Calculated properties

We ran r²SCAN+rVV10 on ordered Ge2.5Si0.5N4 in R-3m (+3% (0001) biaxial strain, out-of-plane dimension fixed) and found that its computed energy gap is 2.08 eV.
We ran SevenNet-0 (machine-learned potential) on Sc5AlN6 in C2/m (+2% (001) biaxial strain, out-of-plane dimension fixed) and found that its strain energy is 12.27 meV atom⁻¹ and its average of the two in-plane principal stresses (tension taken as positive) is 8.594 GPa.
We ran PET-MAD-S 1.6 (machine-learned potential) on PbGe in F-43m and found that its formation enthalpy is 0.23 eV atom⁻¹.
When MnAu2Al (Fm-3m) is measured, the saturation moment per atom is 1.05 μB (L2_1). We ran LDA on Heusler MnAu2Al and found that its magnetization M is 0.94 μ_B/atom.
When ordered Mg0.5Zn0.5Se in P3m1 is calculated with RPBE+D3 (remark: doubtful: it includes the strain energy of another functional's geometry), the formation enthalpy is -0.95 eV atom⁻¹.
We ran PBE on ScZnTlC2 in P-4m2 (at 10 GPa) (remark: doubtful) and found that its N(E) within ~0.2 eV of E_F is 0.122 states/eV per atom.
We ran SCAN on titanium aluminide in Pmmm (chemically ordered, P4/mmm) and found that its N(E) within ~0.4 eV of E_F is 0.797 states/eV per atom.
When ordered Cd0.5Hg0.25Zn0.25S in P3m1 (P3m1 configuration, 30% heteroatomic pairs) is calculated with HSE06@PBE, the computed energy gap is 1.55 eV.
When Si6Ge3CSn2 in P1 is calculated with PBEsol, the maximum first-shell bond length around carbon is 2.072 Å.
When zircon-type ScPO4 in I41/amd (+1.5% uniaxial strain along [110]) is calculated with PBEsol, the strain energy is 0.657 meV atom⁻¹ and the uniaxial stress (+ tensile, − compressive) is 1.669 GPa.
When CuSn4 in Ccce is calculated with PBE, the volume per atom is 24.7 Å³ per atom.
We ran PBEsol on Au3InSb in P2/m and found that its shortest bond length from In to its first coordination sphere is 2.725 Å.
We ran PBEsol on ZrSi3C2Ge2 in R3m (at a pressure of 8 GPa) and found that its change in cell volume is -5.755 %.
When ordered Sn0.5Ge0.25Si0.25O2 in Pmmm (ε_[100] = +0.8%, uniaxial) is calculated with rigid-ion Morse (force field), the strain energy is 0.744 meV atom⁻¹ and the uniaxial stress (+ tensile, − compressive) is 2.836 GPa.
We ran GFN1-xTB (tight binding) on Si3CGe2 in P3m1 ((0001) in-plane biaxial strain of +1%) and found that its volume per atom is 19.2 Å³ per atom.
When AgInBr2 in P-3m1 ((0001) in-plane biaxial strain of +4.5%) is calculated with optB88-vdW, the computed energy gap is 1.34 eV.
We ran HSE06 on In5GaN6 in P3m1 (ε_[0001] = +1%, uniaxial) and found that its computed minimum vertical band gap is 0.678 eV.
When ordered Hf0.5Ti0.5N in P4/mmm is calculated with RPBE, the volume per atom is 11.0 Å³ per atom.
When ZrAuPb2 in P4/nmm is calculated with PBE, the N(E) within ~0.2 eV of E_F is 0.582 states/eV per atom.
We ran r2SCAN on a two-dimensional crystal of gallium selenide (+1.5% uniaxial strain along the shortest lattice vector, other dimensions fixed) and found that its mean nearest-neighbour distance is 2.453 Å, its height difference Δz between the highest and lowest atoms is 4.730 Å, its shortest bond length from Se to its first coordination sphere is 2.466 Å and its maximum first-shell bond length around selenium is 2.476 Å.
When GePdNi2Si4 in Pm is calculated with PBE, the average distance from the Ge site to its 10 nearest neighbors is 2.863 Å.
We ran PBE on tin disulfide in Fd-3m ((001) in-plane biaxial strain of +0.5%) and found that its minimum optical phonon frequency ω_min at the Γ point (imaginary modes negative) is 59.56 1/cm.
When Na2PtO2 in Immm ((001) in-plane biaxial strain of -1.2%) is calculated with PBE, the maximum first-shell bond length around oxygen is 2.063 Å and the strain perpendicular to the (001) plane is 0.912 %.
As measured, TlSbSe2 (Cmmm) has a volume of 28.21 Å³/atom (diffraction). We ran r2SCAN on TlSbSe2 in R-3m and found that its volume per atom is 28.8 Å³ per atom.
When melilite-type Ba2CoSi2O7 (ferromagnetic (100) sheets with alternating magnetization) is calculated with PBEsol, the computed minimum vertical band gap is 0.778 eV.
We ran PBEsol on ZrW3Si4 in Pmm2 and found that its computed energy gap is 0.00 eV.
We ran Tersoff (force field) on 15R-silicon carbide in R3m (+0.75% shear, axes [0001] and [11-20]) and found that its strain energy is 0.290 meV atom⁻¹ and its shear stress is 1.198 GPa.
We ran PBEsol on Au3Ag3Sn2 in Pmm2 (+1.6% uniaxial strain along [010]) and found that its volume per atom is 19.0 Å³ per atom.
We ran LDA on ScBiMn2O6 in R3 (+3.6% axial strain along [0001] at fixed cross-section) and found that its maximum local spin moment is 4.320 μB.
We ran HSE06@PBE on cadmium hafnate in R3c (cell parameters taken from ZnHfO3) and found that its computed energy gap is 4.61 eV.
We ran MEAM (force field) on Mn2FeCo9 in P4/mmm and found that its bulk modulus is 197 GPa.
When CsYZr2O6 in P4/mmm is calculated with PET-OMat-S (machine-learned potential), the elastic stiffness coefficient c44 is 45.75 GPa, the ν_H is 0.297, the polycrystalline longitudinal sound velocity is 6.503 km/s, the polycrystalline shear wave velocity is 3.494 km/s and the Debye characteristic temperature from elastic data is 477.1 K.